Calculated properties

## orthorhombic NbRh₂Zn [#59], nonmagnetic calculation
r2SCAN meta-GGA results
volume: 14.6 Å³ per atom

## rhombohedral Y₂Fe₃Os [#166]
DFT (PBE) results
volume: 16.6 Å³ per atom

## NbRuAs [P-62m]
DFT (PBEsol) results
volume: 15.1 Å³ per atom

## Tb2Rh3Si [R-3m]
r2SCAN meta-GGA results
volume: 17.2 Å³ per atom

## tetragonal K₄PbO₄ [#82], nonmagnetic calculation
DFT (PBE) results
volume: 25.7 Å³ per atom
lab value: K4PbO4 (P-1): volume 20.79 Å³/atom (diffraction)

## tetragonal BaSrIrH₅ [#129]
r2SCAN meta-GGA results
volume: 15.0 Å³ per atom

## cubic KCaRhH₆ [#216]
r2SCAN meta-GGA results
volume: 11.8 Å³ per atom

## rhombohedral WFe₃Co₂Al₄ [#166]
r2SCAN meta-GGA results
volume: 11.7 Å³ per atom